1. sodium chromite (NaCrO2) in #12: SevenNet-0 (machine-learned potential) volume 10.8 Å³ per atom
2. ordered Mg0.5Cd0.5S0.5Se0.5 in #160, uniaxial strain ε = -2.4% along [0001]: PBEsol volume 25.1 Å³ per atom
3. Pb3HfSn2O9 in #65, at 6 gigapascals: SevenNet-0 (machine-learned potential) volume 13.7 Å³ per atom
4. ZnGeN2 in R-3m: PET-OMAD-S+D3(BJ) (machine-learned potential) volume 9.3 Å³ per atom [measured: ZnGeN2 (Pna21): volume = 11.40 Å³/atom (diffraction)]
5. ScInO2Se in #10, at 5 gigapascals: AM05 volume 16.0 Å³ per atom
6. Li4YNbN4 in #10: PET-OMat-S (machine-learned potential) volume 10.5 Å³ per atom
7. orthorhombic tungsten phosphide, uniaxial strain ε = -1% along [100]: PBE volume 14.6 Å³ per atom [measured: unstrained WP (Pnma): volume = 14.39 Å³/atom (diffraction)]
8. MgYGaSnN4 in #6: PET-OMat-S (machine-learned potential) volume 14.6 Å³ per atom
9. PtSeTe in #156, at 2 gigapascals: rVV10 volume 23.2 Å³ per atom
10. Ta3Hf2N5 in #38: MACE-MPA-0 (machine-learned potential) volume 11.2 Å³ per atom
11. SnSi5C6 in #156, (0001) in-plane biaxial strain of -1.2%: GFN1-xTB (tight binding) volume 11.4 Å³ per atom
12. Mn3CoNi4 in #65: PBE volume 11.9 Å³ per atom